| Compound | Space group | Case | Functional | Result | expt. |
|---|---|---|---|---|---|
| CrTiZrN$_{3}$ | P3m1 | - | GGA-PBE | lattice constant a 3.096 Å; lattice constant c 7.348 Å; density 6.348 g/cm³; mean distance to the nearest neighbour 2.143 Å | - |
| cubic strontium titanate | - | - | GGA-PBEsol | lattice constant a 3.899 Å; density 5.141 g/cm³; mean distance to the nearest neighbour 2.111 Å | a = 3.904 Å (cubic perovskite, 300 K, X-ray diffraction), density 5.13 g/cm³ (isometric, single crystal) |
| CdZnW$_{2}$O$_{8}$ | P2 | +1.6% biaxial strain in the (100) plane | GGA-PBEsol | lattice constant a 4.748 Å; lattice constant b 5.920 Å; lattice constant c 5.066 Å; density 7.856 g/cm³; mean distance to the nearest neighbour 1.889 Å; shortest distance from Cd to its first shell of neighbours 2.202 Å | - |
| HgZnTe$_{2}$ | P3m1 | +0.5% uniaxial strain along [0001] | GGA-PBEsol | lattice constant a 4.429 Å; lattice constant c 7.362 Å; density 6.920 g/cm³; mean distance to the nearest neighbour 2.688 Å; shortest distance from Hg to its first shell of neighbours 2.790 Å; longest distance from Hg to its first shell of neighbours 2.799 Å | - |
| Ni6GeSi | P4/mmm | -2% biaxial strain in the (001) plane | GGA-PBEsol | lattice constant a 3.424 Å; lattice constant c 7.135 Å; density 8.990 g/cm³; mean distance to the nearest neighbour 2.421 Å; shortest distance from Si to its first shell of neighbours 2.421 Å; longest distance from Si to its first shell of neighbours 2.441 Å | - |
| Ga$_{6}$Al$_{2}$P$_{7}$As | P3m1 | +0.75% biaxial strain in the (0001) plane | r²SCAN | lattice constant a 3.893 Å; lattice constant c 25.41 Å; density 3.803 g/cm³; mean distance to the nearest neighbour 2.376 Å; shortest distance from P to its first shell of neighbours 2.371 Å; longest distance from P to its first shell of neighbours 2.382 Å | - |
| ScGaN$_{2}$ | P$\bar{4}$m2 | - | GGA-PBEsol | lattice constant a 3.310 Å; lattice constant c 4.676 Å; density 4.626 g/cm³; mean distance to the nearest neighbour 2.005 Å; shortest distance from Sc to its first shell of neighbours 2.071 Å; longest distance from Sc to its first shell of neighbours 2.071 Å | - |
| zinc-blende indium antimonide | F$\bar{4}$3m | +1% uniaxial strain along [111] | r²SCAN | lattice constant a 6.569 Å; density 5.544 g/cm³; mean distance to the nearest neighbour 2.842 Å; shortest distance from In to its first shell of neighbours 2.842 Å; longest distance from In to its first shell of neighbours 2.852 Å; mean transverse strain -0.196 % | unstrained InSb (F-43m): a = 6.48 Å (300 K); unstrained InSb (cubic, F-43m): density 5.775 g/cm³ (300 K) |
| K$_{2}$ClBr | P$\bar{1}$ | - | r²SCAN | lattice constant a 4.559 Å; lattice constant b 7.893 Å; lattice constant c 7.907 Å; density 2.396 g/cm³; mean distance to the nearest neighbour 3.194 Å | - |
| AgCuBr$_{2}$ | P3m1 | +1.5% biaxial strain in the (0001) plane | GGA-PBE | lattice constant a 4.236 Å; lattice constant c 7.053 Å; density 5.018 g/cm³; mean distance to the nearest neighbour 2.546 Å; shortest distance from Cu to its first shell of neighbours 2.475 Å; longest distance from Cu to its first shell of neighbours 2.542 Å | - |
| Al$_{2}$PAs | R3m | -3% biaxial strain in the (0001) plane | GGA-PBEsol | lattice constant a 3.823 Å; lattice constant c 19.65 Å; density 3.201 g/cm³; mean distance to the nearest neighbour 2.365 Å; shortest distance from P to its first shell of neighbours 2.351 Å; longest distance from P to its first shell of neighbours 2.364 Å | - |
| cubic barium stannate | Pm$\bar{3}$m | - | r²SCAN | lattice constant a 4.135 Å; density 7.139 g/cm³; mean distance to the nearest neighbour 2.239 Å; shortest distance from Sn to its first shell of neighbours 2.068 Å; longest distance from Sn to its first shell of neighbours 2.068 Å | a = 4.117 Å (powder, X-ray diffraction), density 7.24 g/cm³ |